Calculated properties

Q: What does DFT-PBEsol give for a sheet of WTe2 (+2% biaxial strain in its plane)?
A: The lowest optical phonon frequency at Γ (imaginary shown as negative) is 121.3 cm⁻¹.

Q: What does r²SCAN+rVV10 give for Ge2BiGaTe5 (space group P3m1) (+3% uniaxial strain along [1-100], other dimensions held) (remark: doubtful: the cells may differ in a second way, such as a distortion that only some of them made, so their differences needn't come from the stated change)?
A: The density of states N(E) averaged over approximately EF ± 0.2 eV is 0.325 states/eV per atom and the strain energy is 2.295 meV/atom.

Task: estimate the DFT (LDA) result for NbAsF (space group Cmmm) (remark: doubtful: it includes the strain energy of another functional's geometry).
Answer: ΔEf -1.2 eV/atom

Task: estimate the DFT-PBE result for Ba2ZrSnO6 (space group P4/mmm) (at 6 GPa) (remark: without LO-TO splitting).
Answer: ω_max(Γ) 757 cm⁻¹

Task: estimate the DFT-PBEsol result for Cu6GeGa (space group Pmm2).
Answer: crystal density 8.954 g/cm³, mean nearest-neighbor separation 2.562 Å, a-axis lattice constant 4.170 Å, b lattice parameter 5.179 Å, unit-cell edge length c 4.497 Å and ⟨dNN⟩ (Ge site, 12-fold coordination) 2.581 Å

Q: What does DFT (LDA) give for ordered Na0.5Li0.5MoO2 (space group C2/m) (remark: doubtful)?
A: The density of states N(E) averaged over approximately EF ± 0.2 eV is 0.113 states/eV per atom.

Task: estimate the DFT-r2SCAN result for CeVO4 (cerium vanadate) (space group I41/amd) (remark: doubtful: it includes the strain energy of another functional's geometry).
Answer: ΔEf -3.3 eV/atom

Task: estimate the Stillinger-Weber (force field) result for ordered ZnSe0.5Te0.5 (space group R3m) (+0.5% equibiaxial strain in (0001)) (remark: without LO-TO splitting).
Answer: ω_max(Γ) 312 cm⁻¹

Q: What does PET-OMat-S (machine-learned potential) give for CrB4 (chromium tetraboride) (space group Immm)?
A: The ΔEf is -0.3 eV/atom.

Task: estimate the DFT-PBE result for Co (cobalt) (space group Fmmm) (remark: not the ground state).
Answer: crystal density 8.861 g/cm³, mean nearest-neighbor separation 2.396 Å, a-axis lattice constant 2.602 Å, b lattice parameter 4.023 Å, unit-cell edge length c 4.220 Å and ⟨dNN⟩ (Co site, 14-fold coordination) 2.597 Å
Experiment gives Co (α) a density of 8.9 g/cm³ (293 K).

Task: estimate the AM05 result for cubic cesium germanium iodide.
Answer: mh* (harmonic average over directions) 0.040 mₑ, polycrystalline shear modulus in the Voigt-Reuss-Hill approximation 11.70 GPa, E_VRH 29.07 GPa, C11 41.53 GPa and C12 7.41 GPa

Q: What does DFT-PBEsol give for VTaO4 (space group Cmc21) (under 5 GPa)?
A: The highest spin magnetic moment among all atomic sites is 1.862 μB.

Q: What does DFT-PBEsol give for YHf2Zr (space group P-6m2) (at 1 GPa)?
A: The volumetric strain is -1.140 %.

Q: What does DFT-PBEsol give for 3R-calcium disilicide (remark: without LO-TO splitting)?
A: The ω_max(Γ) is 419 cm⁻¹.
In experiments on CaSi2 (layered Zintl phase, R-3m), the highest zone-centre phonon is 415 cm⁻¹ (powder, Raman spectroscopy).

Task: estimate the DFT-PBEsol result for fluorite-type nickel disilicide.
Answer: ΔEf -0.5 eV/atom
When it is measured, the formation enthalpy is -94.5 kJ/mol, or -0.326 eV/atom (298 K).

Task: estimate the GW (G₀W₀@PBE) result for ordered Hf0.25Zr0.75O2 (space group P-4m2) (uniaxial strain ε = +2.4% along [110]).
Answer: calculated E_gap 5.4 eV

Q: What does DFT-PBE give for LiNbO3-type zinc metastannate (in the MnSnO3 lattice)?
A: The calculated E_gap is 0.7 eV.
When unstrained ZnSnO3 (R3c) is measured, the band gap is 3.4 eV.

Q: What does PET-OMAD-S (machine-learned potential) give for L12 PdCu3 (remark: without LO-TO splitting)?
A: The ω_max(Γ) is 244 cm⁻¹.

Task: estimate the DFT-r2SCAN result for a two-dimensional structure of Ca2CuO2Br2 (both in-plane lattice constants changed by +1.6%).
Answer: density of states N(E) averaged over approximately EF ± 0.2 eV 0.128 states/eV per atom, strain energy 5.969 meV/atom and average in-plane stress (tensile positive) 2.725 N/m

Task: estimate the DFT-PBE result for Sr2In2AlPb (space group P3m1).
Answer: mean atomic volume 31 A^3/atom

Q: What does DFT-PBEsol give for a two-dimensional structure of TiSSe?
A: The mean nearest-neighbor separation is 2.441 Å, the geometric thickness (center to center of the outermost atoms) is 2.974 Å, the a-axis lattice constant is 3.408 Å and the ⟨dNN⟩ (Ti site, 6-fold coordination) is 2.469 Å.

Q: What does DFT-PBEsol give for Ca2AuAgSb4 (space group P-4m2)?
A: The ΔEf is -0.5 eV/atom.

Task: estimate the revPBE result for Pd2SnGe (space group Pmn21) (-2% uniaxial strain along [100]).
Answer: density of states N(E) averaged over approximately EF ± 0.2 eV 0.249 states/eV per atom

Task: estimate the DFT-PBE result for ordered Hg0.8Zn0.2Te (space group I-4m2) (+2.25% equibiaxial strain in (110)).
Answer: a-axis lattice constant 4.631 Å, unit-cell edge length c 33.58 Å, crystal density 6.952 g/cm³, mean nearest-neighbor separation 2.845 Å, minimum first-shell distance around Zn 2.739 Å and maximum distance from Zn to its first-shell neighbors 2.739 Å